Formula  Symmetry  System  Functional  Result  experiment
Ti2Pt  I4/mmm  -  r2SCAN  crystal density 10.15 g cm⁻³; average nearest-neighbor distance 2.726 Å; lattice parameter a 3.148 Å; c-axis lattice parameter 9.607 Å; avg. distance from Pt to its 8 NNs 2.726 Å  -
PtNiGe  P4/nmm, tetragonal  -  r2SCAN  crystal density 13.30 g cm⁻³; average nearest-neighbor distance 2.392 Å; lattice parameter a 3.641 Å; c-axis lattice parameter 6.150 Å; avg. distance from Pt to its 13 NNs 2.844 Å  -
CrB-type vanadium monoboride  -  -  r2SCAN  crystal density 5.703 g cm⁻³; average nearest-neighbor distance 2.007 Å; lattice parameter a 3.033 Å; unit-cell parameter b 8.011 Å; c-axis lattice parameter 2.959 Å; avg. distance from V to its 7 NNs 2.251 Å  density 5.6 g/cm³, a = 3.1, b = 8.17, c = 2.98 Å (diffraction, on the paper's own axes)
Ag3Au3Sn2  Pmn2_1, orthorhombic  2 + 2 superlattice  r2SCAN  crystal density 12.50 g cm⁻³; average nearest-neighbor distance 2.886 Å; lattice parameter a 9.367 Å; unit-cell parameter b 6.462 Å; c-axis lattice parameter 5.057 Å; avg. distance from Ag to its 12 NNs 3.006 Å  -
Rh2BiSbS2  P2_1, monoclinic  4 + 4 superlattice  HSE06  crystal density 8.888 g cm⁻³; average nearest-neighbor distance 2.467 Å; lattice parameter a 6.076 Å; unit-cell parameter b 6.077 Å; c-axis lattice parameter 12.16 Å; interaxial angle β in the conventional cell 90.00 degrees  -
α-PbO2-type SnO2  Pbcn  -  r2SCAN  crystal density 6.997 g cm⁻³; average nearest-neighbor distance 2.038 Å; lattice parameter a 4.739 Å; unit-cell parameter b 5.753 Å; c-axis lattice parameter 5.248 Å; avg. distance from Sn to its 6 NNs 2.072 Å  a = 4.714, b = 5.727, c = 5.214 Å (powder, X-ray diffraction, on the paper's own axes); SnO2 (P42/mnm): density 6.95 g/cm³ (298 K)
LaYZn2As2O2  P4mm  1 + 1 superlattice  r2SCAN  crystal density 6.183 g cm⁻³; average nearest-neighbor distance 2.417 Å; lattice parameter a 4.016 Å; c-axis lattice parameter 9.001 Å; avg. distance from La to its 4 NNs 2.375 Å; avg. distance from Y to its 4 NNs 2.256 Å  -
CrWNi6  P4/mmm, tetragonal  1 + 1 superlattice  r2SCAN  crystal density 10.85 g cm⁻³; average nearest-neighbor distance 2.473 Å; lattice parameter a 2.533 Å; c-axis lattice parameter 14.03 Å; avg. distance from Cr to its 12 NNs 2.482 Å; avg. distance from W to its 12 NNs 2.595 Å  -
Au2ZnGeTe4  I-4  -  r2SCAN  crystal density 7.244 g cm⁻³; average nearest-neighbor distance 2.669 Å; lattice parameter a 6.242 Å; c-axis lattice parameter 12.27 Å; avg. distance from Au to its 4 NNs 2.723 Å  -
ordered Mo0.5W0.5Ni3  P4/mmm, tetragonal  1 + 1 superlattice  PBEsol  crystal density 11.26 g cm⁻³; average nearest-neighbor distance 2.486 Å; lattice parameter a 2.583 Å; c-axis lattice parameter 13.97 Å; avg. distance from Mo to its 12 NNs 2.595 Å; avg. distance from W to its 12 NNs 2.596 Å  -
GaAlO3  R3c, rhombohedral  -  HSE06  crystal density 5.317 g cm⁻³; average nearest-neighbor distance 1.878 Å; lattice parameter a 4.873 Å; c-axis lattice parameter 13.19 Å; avg. distance from Ga to its 6 NNs 1.997 Å  -
YZn2AlGa  Pma2, orthorhombic  2 + 2 superlattice  r2SCAN  crystal density 5.816 g cm⁻³; average nearest-neighbor distance 2.596 Å; lattice parameter a 5.784 Å; unit-cell parameter b 10.81 Å; c-axis lattice parameter 5.776 Å; avg. distance from Ga to its 4 NNs 2.519 Å  -
Fe2CoNi4W  P4/mmm  1 + 1 superlattice  PBEsol  crystal density 11.07 g cm⁻³; average nearest-neighbor distance 2.467 Å; lattice parameter a 3.489 Å; c-axis lattice parameter 7.263 Å; avg. distance from W to its 12 NNs 2.519 Å; avg. distance from Co to its 12 NNs 2.483 Å  -
NbMo2Co3  P-6m2  -  PBEsol  crystal density 9.747 g cm⁻³; average nearest-neighbor distance 2.584 Å; lattice parameter a 2.687 Å; c-axis lattice parameter 12.57 Å; avg. distance from Co to its 12 NNs 2.648 Å  -
Rb4CuAgP2  Amm2  2 + 2 superlattice  HSE06  crystal density 3.863 g cm⁻³; average nearest-neighbor distance 2.918 Å; lattice parameter a 12.28 Å; unit-cell parameter b 10.40 Å; c-axis lattice parameter 7.746 Å; avg. distance from Ag to its 2 NNs 2.442 Å  -
Ti2AlInN  P2/c, monoclinic  2 + 2 superlattice  r2SCAN  crystal density 5.416 g cm⁻³; average nearest-neighbor distance 2.339 Å; lattice parameter a 9.759 Å; unit-cell parameter b 6.102 Å; c-axis lattice parameter 5.270 Å; interaxial angle β in the conventional cell 100.6 degrees  -